Calculated properties

| formula | space group | case | expt. | functional | remark | result |
|---|---|---|---|---|---|---|
| Zr3NiAgCuAl3 | P-6 | - | - | PET-OMat-S (machine-learned potential) | - | C$_{44}$ 82.32 GPa; Poisson's ratio (Hill) 0.319; v$_{L}$ (polycrystal) 5.352 km s⁻¹; aggregate shear-wave velocity V$_{S}$ 2.762 km s⁻¹; Debye temperature (elastic) 356.4 K |
| rhombohedral Cd$_{2}$Te$_{7}$Zn$_{5}$ | R3m | - | - | GGA-PBEsol | - | lowest q = 0 optical phonon frequency ν$_{opt}$ (minus sign if imaginary) 19.72 cm⁻¹ |
| tetragonal GaHf$_{2}$Nb$_{2}$ | I4/mmm | - | - | GGA-PBEsol | - | average volume per atom 18 Å^3/atom |
| monoclinic GaNbO$_{4}$ (gallium niobate) | C2/m | - | - | HSE06+BSE | - | binding energy of the lowest Q = 0 exciton 1.017 eV; energy of the lowest optically active exciton 4.676 eV; index of refraction at 589 nm (excitons included) 2.154 |
| Pt2GeSi | Pmn21 | on the lattice of Ni2GeSi | - | r²SCAN | - | calculated electronic band gap 0.0 eV |
| monoclinic Br$_{4}$GeK$_{2}$ | C2/m | -0.5% (001) biaxial strain | - | r²SCAN | - | distance from germanium to the furthest atom in its first coordination sphere 2.842 Å; lattice strain Δd/d$_{0}$ of the (001) planes 0.368 % |
| orthorhombic Ge$_{6}$NbTi$_{2}$ | C222 | - | - | r2SCAN+SOC | - | average volume per atom 16 Å^3/atom |
| rhombohedral ordered Cd$_{0.25}$Zn$_{0.75}$Se$_{0.75}$Te$_{0.25}$ | R3m | - | - | HISS | - | lowest q = 0 optical phonon frequency ν$_{opt}$ (minus sign if imaginary) 57.66 cm⁻¹ |
| YWN3 | Pm | - | - | rev-vdW-DF2 | - | average volume per atom 15 Å^3/atom |
| rhombohedral Br$_{3}$Cu | R-3m | - | - | HSE | - | lowest q = 0 optical phonon frequency ν$_{opt}$ (minus sign if imaginary) -68.78 cm⁻¹ |
| orthorhombic ordered In$_{0.25}$Ga$_{0.75}$As | Pmm2 | +0.5% (010) biaxial strain | - | vdW-DF3-opt2 | - | E$_{strain}$ 0.479 meV atom⁻¹; half-trace of the in-plane stress tensor (compression negative) 0.610 GPa |
| tetragonal ordered CuAl$_{0.5}$Ga$_{0.5}$Se$_{2}$ | I-4 | - | - | LDA | - | calculated direct band gap 0.507 eV |
| Heusler Co$_{2}$MnSn | - | +3% (001) biaxial strain | unstrained Co2MnSn (Fm-3m): saturation moment per atom 1.27 μB (saturation magnetisation) | r²SCAN | - | net magnetization 1.3 Bohr magnetons per atom |
| In3SbTe2 | Immm | at 0.5 GPa | - | r²SCAN | without LO-TO splitting | highest phonon wavenumber at q = 0 (without LO–TO splitting) 129 cm⁻¹ |
| trigonal ordered In$_{0.375}$Ga$_{0.625}$Se$_{0.625}$S$_{0.375}$ | P3m1 | +1.5% (0001) biaxial strain | - | HSE06+D3(BJ) | - | calculated electronic band gap 1.3 eV |
| trigonal BaS$_{3}$Sr$_{2}$ | P-3m1 | - | - | PET-OMat-S (machine-learned potential) | - | E$_{form}$ -2.1 eV atom⁻¹ |
| rhombohedral In$_{4}$SSb$_{4}$Zn | R3m | - | - | r²SCAN | - | E$_{form}$ -0.3 eV atom⁻¹ |
| rhombohedral AsAuGe | R3m | - | - | GGA-PBEsol | - | average volume per atom 24 Å^3/atom |
| tetragonal AlMoTi$_{4}$ | P4/mmm | - | - | OFR2 | - | average volume per atom 16 Å^3/atom |
| Li2CdSnSeSTe2 | #8 | - | - | HSE | doubtful: it includes the strain energy of another functional's geometry | E$_{form}$ -0.8 eV atom⁻¹ |
| trigonal Ga$_{2}$In$_{2}$NSb$_{3}$ | P3m1 | - | - | GGA-PBEsol | without LO-TO splitting | highest phonon wavenumber at q = 0 (without LO–TO splitting) 523 cm⁻¹ |
| tetragonal F$_{2}$Fe$_{2}$OPb$_{2}$S$_{2}$ | I4/mmm | pressurized to 2 GPa | - | r²SCAN | doubtful: the run may have ended in a false, metastable or unconverged electronic or spin state | density of states within about 0.2 eV of the Fermi energy 0.227 states/eV per atom |
| monoclinic ordered Sn$_{0.25}$Si$_{0.125}$Ge$_{0.625}$ | Cm | (001)-plane biaxial strain: +3%, cell clamped out of plane | - | PET-MAD-S 1.6 (machine-learned potential) | - | E$_{strain}$ 18.12 meV atom⁻¹; half-trace of the in-plane stress tensor (compression negative) 3.595 GPa |
| monoclinic PbTa$_{2}$O$_{6}$ (lead metatantalate) | C2/m | - | - | SevenNet-l3i5 (machine-learned potential) | - | average volume per atom 15 Å^3/atom |